First-principles data

Q: What does rev-vdW-DF2 give for ZrSiCSn [P3m1]?
A: The ρ is 5.773 g/cm^3, the mean nearest-neighbor separation is 2.335 Å, the unit-cell parameter a is 3.226 Å, the lattice constant c is 23.94 Å and the average distance from the Zr site to its first coordination shell is 3.108 Å.

Q: What does DFT-PBEsol give for gamma-Li3AsO4 [No. 62]?
A: The calculated lowest direct band-gap energy E_dir is 4.112 eV.

Task: estimate the r2SCAN+D3(BJ) result for TaNbW2Se8 [Pmm2] (-3.6% biaxial strain in the (010) plane, other dimensions held).
Answer: DOS near E_F (about ±0.4 eV) 0.361 states/eV per atom, E_strained − E_unstrained 42.95 meV per atom and half-trace of the in-plane stress tensor (compression negative) -9.395 GPa

Q: What does GW (G₀W₀@PBE) give for hexagonal YAlO3 [No. 194]?
A: The calculated lowest direct band-gap energy E_dir is 5.924 eV.

Task: estimate the DFT-PBEsol result for Ba2FeVO6 [No. 25] (-1.6% [100] uniaxial strain).
Answer: magnetic moment 0.4 μB per atom

Task: estimate the DFT (r2SCAN) result for epsilon-W2C ((0001)-plane biaxial strain: -2.25%).
Answer: DOS near E_F (about ±0.2 eV) 0.570 states/eV per atom, E_strained − E_unstrained 20.35 meV per atom and half-trace of the in-plane stress tensor (compression negative) -10.85 GPa

Task: estimate the DFT (LDA) result for HfZrNi2Si4 [Pm].
Answer: volume per atom 14 A^3/atom

Task: estimate the PBEsol+D3(BJ) result for Cd2SSe [No. 187] (+2.4% (0001) biaxial strain, out-of-plane dimension fixed) (remark: without LO-TO splitting).
Answer: ω_max(Γ) 210 cm⁻¹

Task: estimate the PBE+U result for MnNiSnO4 [No. 74].
Answer: magnetic moment 0.0 μB per atom

Task: estimate the LAK result for Li2CuTlAs2 [No. 160] (10 GPa).
Answer: DOS near E_F (about ±0.2 eV) 0.057 states/eV per atom

Task: estimate the DFT-PBE result for Pt4GeSi3 [No. 6] ((100)-plane biaxial strain: -2.4%).
Answer: DOS near E_F (about ±0.2 eV) 0.261 states/eV per atom, E_strained − E_unstrained 13.87 meV per atom and half-trace of the in-plane stress tensor (compression negative) -5.812 GPa

Q: What does DFT-PBEsol give for InAl3N4 [No. 8]?
A: The unit-cell parameter a is 11.78 Å, the b-axis lattice constant is 3.206 Å, the lattice constant c is 5.574 Å, the ρ is 4.493 g/cm^3, the mean nearest-neighbor separation is 1.920 Å and the conventional unit-cell parameter β is 117.8 degrees.

Q: What does LAK give for HfSi4CGe4 [No. 160] (7.5 GPa)?
A: The DOS near E_F (about ±0.2 eV) is 0.413 states/eV per atom.

Q: What does DFT (r2SCAN) give for MoFe2Al [No. 139] ((001)-plane biaxial strain: -4.5%)?
A: The calculated VBM–CBM gap is 0.0 eV.

Task: estimate the DFT (LDA) result for Au4NCl [I-4m2].
Answer: DOS near E_F (about ±0.2 eV) 0.200 states/eV per atom

Q: What does hybrid DFT (HSE06) give for LaY2AlO6 [No. 31]?
A: The calculated lowest direct band-gap energy E_dir is 5.376 eV.

Task: estimate the DFT-PBEsol result for Hf2CuAl3 [No. 8] ((001)-plane biaxial strain: -2%).
Answer: unit-cell parameter a 9.513 Å, b-axis lattice constant 4.204 Å, lattice constant c 6.246 Å, ρ 8.562 g/cm^3, mean nearest-neighbor separation 2.566 Å and distance from aluminum to the closest atom in its first coordination shell 2.395 Å

Q: What does DFT-PBEsol give for ZnGeN2 [No. 160] (-1% [0001] uniaxial strain)?
A: The calculated VBM–CBM gap is 0.0 eV.
Experiment gives unstrained ZnGeN2 (Pna21) a band gap of 3.4 eV (direct).

Task: estimate the MACE-MPA-0 (machine-learned potential) result for CaCuOSe [No. 63] (remark: doubtful: it relaxed to a cell whose proportions differ from the given one's by over 8%).
Answer: volume per atom 17 A^3/atom

Q: What does WC give for a nanosheet of PbSnO2 (both in-plane lattice constants changed by +1.6%)?
A: The harmonic average of the effective mass of holes over crystal directions is 2.761 m_0, the E_strained − E_unstrained is 3.635 meV per atom and the mean normal membrane stress (tension positive) is 0.915 N/m.

Task: estimate the CHGNet 0.3.0 (machine-learned potential) result for Ti3VO6 [R3].
Answer: volume per atom 11 A^3/atom

Q: What does MACE-MPA-0 (machine-learned potential) give for γ-TiFeH2 [No. 65]?
A: The volume per atom is 7 A^3/atom.
In experiments on TiFeH2 (P2/m), the volume is 7.78 Å³/atom (diffraction).

Q: What does PBE+D3 give for InAlPAs [No. 156]?
A: The elastic stiffness coefficient c33 is 140.0 GPa, the elastic stiffness coefficient c44 is 27.28 GPa, the ν (Hill average) is 0.280, the estimated Vickers hardness (empirical correlation) is 5.065 GPa, the polycrystalline longitudinal sound velocity is 5.121 km s⁻¹ and the transverse wave speed c_T in a polycrystalline solid is 2.830 km s⁻¹.

Task: estimate the rev-vdW-DF2 result for SnMoS4 [No. 187] ((0001)-plane biaxial strain: -2.4%) (remark: doubtful: the gap is so narrow that the bands may be crossed or inverted).
Answer: calculated VBM–CBM gap 0.1 eV

Task: estimate the EAM (force field) result for CoNiCu2 [No. 99].
Answer: volume per atom 11 A^3/atom

Q: What does DFT (r2SCAN) give for SiSn [No. 44]?
A: The Debye temperature derived from elastic moduli is 329.3 K.

Q: What does DFT (r2SCAN) give for PbFe2SnO6 [No. 123]?
A: The DOS near E_F (about ±0.2 eV) is 0.280 states/eV per atom and the largest atomic spin magnetic moment is 3.174 μB.

Q: What does PET-OMat-S (machine-learned potential) give for HfRuPtSi2 [No. 119]?
A: The compression modulus is 197 GPa.

Q: What does DFT-PBEsol give for Ti2RuFe [P4/mmm]?
A: The volume per atom is 13 A^3/atom.

Q: What does PET-OMat-S (machine-learned potential) give for B4SbP3 [P-43m] (+2% biaxial strain in the (110) plane)?
A: The E_strained − E_unstrained is 10.71 meV per atom and the half-trace of the in-plane stress tensor (compression negative) is 6.276 GPa.

Q: What does DFT (r2SCAN) give for CdSnPAs [No. 160] (remark: doubtful)?
A: The DOS near E_F (about ±0.2 eV) is 0.048 states/eV per atom.

Task: estimate the r2SCAN+rVV10 result for W2S3Te [No. 26] (ε = -3.6% along [100], all other strain components zero).
Answer: calculated VBM–CBM gap 0.9 eV